According to vdW-DF2, TiAl3-type InPd3 [I4/mmm, tetragonal] has a lowest zone-centre optic mode frequency (negative when imaginary) of 104.0 1/cm. According to DFT (PBEsol), intermetallic HfNb3 [P4/mmm, tetragonal] has a bulk modulus B of 160 GPa. According to DFT (r2SCAN), Th2NAsO [P3m1, trigonal] ((0001) biaxial strain, ε = +1%) has a strain energy Es of 2.920 meV atom⁻¹ and a mean in-plane normal stress in the tension-positive convention of 2.290 GPa. According to QSGW, PtBaAs2O8 [C2/m, monoclinic] has a computed direct gap Eg,dir of 5.010 eV. At the hybrid DFT (HSE06) level, Sc6InBi2S3 [C2/m] shows a computed E_gap of 0.0 eV. At the DFT (PBEsol) level, 4H-zinc monosulfide shows a mean atomic volume of 19 A^3/atom. Experiment gives it a volume of 19.81 Å³/atom (4-layer polytype, diffraction). According to hybrid DFT (HSE06), Lu2CdSiO6 [R-3, rhombohedral] (remark: without LO-TO splitting) has a highest-frequency Γ mode without LO–TO splitting of 744 1/cm. At the PET-OMat-S (machine-learned potential) level, intermetallic CaYCuAl [F-43m, cubic] (remark: without LO-TO splitting) shows a highest-frequency Γ mode without LO–TO splitting of 241 1/cm. At the MS1 level, MgIn2GeN4 [I-42m] (-1% biaxial strain in the (100) plane) shows a mean atomic volume of 14 A^3/atom. At the DFT (r2SCAN) level, ordered Ti1.5Hf0.5AlC [P3m1, trigonal] (remark: without LO-TO splitting) shows a highest-frequency Γ mode without LO–TO splitting of 638 1/cm. At the DFT (PBEsol) level, Al3PAs2 [Imm2, orthorhombic] (P = 8 GPa) (remark: without LO-TO splitting) shows a highest-frequency Γ mode without LO–TO splitting of 469 1/cm. According to hybrid DFT (HSE06), BaCdGa3 [I-4m2] has a lowest zone-centre optic mode frequency (negative when imaginary) of 63.92 1/cm.